First-principles data

CsBa2Cr2F11 (I4/mmm) / GGA-PBE / mean atomic volume 17.9 Å³ per atom [expt.: volume = 17.24 Å³/atom (293 K, diffraction)]
Ir3PtSi4 (Pm) / r²SCAN / mean atomic volume 14.4 Å³ per atom
Na2TlInF6 (Pc) / r²SCAN / mean atomic volume 14.9 Å³ per atom
rubidium nickel chloride (Pm-3m) / r2SCAN+rVV10 / mean atomic volume 22.2 Å³ per atom [expt.: RbNiCl3 (P63/mmc): volume = 24.74 Å³/atom (diffraction)]